First-principles data

With DFT (LDA), we obtain for Ge substituting for C (Ge$_{C}$) (site 2 of 3) in NbSi$_{4}$C$_{5}$ (I$\bar{4}$m2, no. 119) (1 of 25 replaced) a density of states within about 0.4 eV of the Fermi energy of 0.285 states/eV per atom.
Calculations on Ni substituting for Cu (Ni$_{Cu}$) (site 2 of 2) in kesterite CZGeS (25% Ni substitution) with PBE0 (remark: doubtful: the step to a band edge, which was taken from another method's bands, may not hold here) yield a calculated largest energy gap near the Fermi level of 2.277 eV and a calculated energy gap between occupied and unoccupied states of 2.277 eV. Experiment gives undoped Cu2ZnGeS4 (I-4) a band gap of 2.25 eV (single crystal, spectroscopic ellipsometry at room temperature).
With rev-vdW-DF2, we obtain for the (10$\bar{1}$0) surface of kotulskite (palladium monotelluride) (P6$_{3}$/mmc, no. 194) (10.8 Å thick film) a density of states within about 0.2 eV of the Fermi energy of 0.514 states/eV per atom.
Calculations on a (010) film of ScHf5C6 (about 10 Å thick ({110} on the underlying cubic axes), with Ta for the outermost Hf) with hybrid DFT (HSE06) yield a work function of 4.49 eV.
Calculations on a nanosheet of scandium oxide bromide with DFT (r2SCAN) yield an electron affinity χ of 3.90 eV.
Calculations on the (010) double perovskite LiLa$_{2}$SbO$_{6}$ surface (11.5 Å thick film) with HSEsol+SOC yield a calculated minimum direct band gap of 4.074 eV.
With hybrid DFT (HSE06), we obtain for Ni6ZnSn (P-6m2) a density of states within about 0.4 eV of the Fermi energy of 0.372 states/eV per atom, a spin polarization P close to the Fermi level of -34.47 % and a maximum local spin moment of 0.687 μB.
With hybrid DFT (HSE06), we obtain for a neutral Co-on-Mo antisite (site 1 of 2) in MoRuRhCo (Pm) (32-atom cell) a density of states within about 0.4 eV of the Fermi energy of 0.456 states/eV per atom, a spin polarization P close to the Fermi level of 1.17 %, a total spin magnetic moment of the cell of 14.69 μB and a maximum local spin moment of 2.379 μB.
Calculations on a neutral Ti interstitial in TiNbC (R3m) (24-atom cell, from the pure elements) with revTPSS (remark: doubtful: it includes the strain energy of another functional's geometry) yield an E$_{f}$ of 4.58 eV.
Calculations on SnGe3Se3Te (R3m) with SCAN yield a reciprocal of the direction-averaged inverse hole effective mass of 0.350 mₑ.
With DFT (PBEsol), we obtain for Pb2Hf5ZrO14 (Pm) a volume of 14.3 Å³/atom.
Calculations on the (11$\bar{2}$0) Hg$_{3}$ZnTe$_{4}$ surface (R3m, no. 160) (4.5 Å thick film) with N12 yield an ionization potential (IP) of 4.92 eV.
Calculations on P substituting for S (P$_{S}$) in Pd$_{3}$S (Cmcm, no. 63) (25% P substitution) with r²SCAN+SOC yield a density of states within about 0.4 eV of the Fermi energy of 0.537 states/eV per atom.
With hybrid DFT (HSE06), we obtain for V6W5Mo (Immm) a calculated VBM–CBM gap of 0.00 eV.
Calculations on the (010) surface of CsVSSe2 (P-1) (19.7 Å film) with hybrid DFT (HSE06) (remark: doubtful: the cell may not be fully relaxed) yield a calculated VBM–CBM gap of 1.53 eV.
With SevenNet-0 (machine-learned potential), we obtain for the (001) BaAuGe$_{2}$ surface (Cmcm, no. 63) (4.5 Å thick film) a surface energy per unit area of 0.52 J/m².